First-principles data

Na2PbI4 [Cmmm], +1.2% biaxial strain in the (001) plane by DFT-r2SCAN => lattice parameter along the a axis 9.249 Å, cell parameter along the b axis 13.19 Å, lattice parameter c 4.569 Å, mass density 4.533 g/cc, average nearest-neighbour interatomic distance 3.250 Å, minimum first-shell distance around Na 3.251 Å
tetragonal NaCuHgSnSe4 [I-4, tetragonal] by SCAN0 => theoretical min. direct gap 1.533 eV
monoclinic In4Se5S [Cm, monoclinic], uniaxial strain ∥ [010]: -1.2% by PET-OMat-S+D3(BJ) (machine-learned potential) => lowest zone-center optical phonon frequency (negative if imaginary) 19.44 1/cm
rhombohedral In5Al3Sb8 [R3m, rhombohedral] by DFT-PBEsol (remark: without LO-TO splitting) => top zone-centre optical mode 314 1/cm
LiAg4Br5 [I4/m] by DFT-HSE06 => electron effective mass m* 0.24 m₀
rhombohedral Sr2LiO2Br [R-3m, rhombohedral] by r²SCAN+D4 => theoretical min. direct gap 3.861 eV
tetragonal barium dioxide [I4/mmm, tetragonal] by DFT-PBEsol => theoretical bandgap 2.06 eV
monoclinic Ru2RhNi [P2/m, monoclinic] by DFT-PBEsol => enthalpy of formation 0.14 eV/atom
MgZnSe2 [R3m] by DFT-r2SCAN => V/N 24.4 Å³ per atom
ZrTa2Ti3 [P4/mmm] by DFT-PBEsol => B_0 127 GPa
trigonal TlInS [P3m1, trigonal] by DFT-HSE06 => highest Γ-point phonon frequency of the simulation cell 205.4 1/cm, In2S–Tl2S mixing energy (P-3m1 endmembers as reference) -10.27 meV atom⁻¹
gamma-caesium lead iodide, +1% (001) biaxial strain by DFT-PBEsol => ΔE vs. the undeformed cell 0.618 meV atom⁻¹, average in-plane normal stress (+ tensile, − compressive) 0.220 GPa
Sr2NiCuSb2 [P-6m2], -1.2% biaxial strain in the (0001) plane by DFT-HSE06 => V/N 25.4 Å³ per atom
rhombohedral In3Ga2AsSb4 [R3m, rhombohedral], uniaxial strain ∥ [0001]: -1.5% by HISS+SOC => theoretical min. direct gap 0.267 eV, ΔE vs. the undeformed cell 2.285 meV atom⁻¹, stress along the uniaxial loading direction (positive for tension) -1.615 GPa
trigonal GaAl2N3 [P-3m1, trigonal], uniaxial strain ∥ [11-20]: +2% by DFT-r2SCAN => theoretical min. direct gap 4.667 eV [expt.: GaAl2N3 (alloy, P63mc): band gap 4.87 eV (film, optical transmittance and reflectance)]
trigonal Al8N5P3 [P3m1, trigonal] by DFT-PBEsol (remark: without LO-TO splitting) => top zone-centre optical mode 775 1/cm
stannite-type AZTS, +0.5% (001) biaxial strain by BEEF-vdW (remark: without LO-TO splitting) => top zone-centre optical mode 311 1/cm
tetragonal Sr2CdSe2F2 [P-4m2, tetragonal], fixed Ba2CdSe2F2 cell by DFT-r2SCAN (remark: without LO-TO splitting) => top zone-centre optical mode 267 1/cm
Ga2Al2As3P [Fmm2] by r²SCAN0 => theoretical min. direct gap 2.961 eV
tetragonal Mg3GeS4 [I-42m, tetragonal] by WC => theoretical min. direct gap 1.974 eV
trigonal Sn4Ge2SeTe5 [P3m1, trigonal] by DFT-r2SCAN => V/N 30.5 Å³ per atom
hexagonal La2PtPdP2 [P-6m2, hexagonal], under biaxial strain of +2% in the (0001) plane, other dimensions fixed by DFT-r2SCAN => N(E) within ~0.2 eV of E_F 0.233 states/eV per atom, ΔE vs. the undeformed cell 15.61 meV atom⁻¹, average in-plane normal stress (+ tensile, − compressive) 5.576 GPa
orthorhombic distrontium copper trioxide (Sr2CuO3) [Immm, orthorhombic], uniaxial strain ∥ [001]: +2% by HISS => V/N 14.4 Å³ per atom [expt.: unstrained Sr2CuO3 (Immm): volume 14.54 Å³/atom (diffraction)]
monoclinic Ga3AlSbP3 [Pm, monoclinic] by DFT-HSE06 => V/N 22.3 Å³ per atom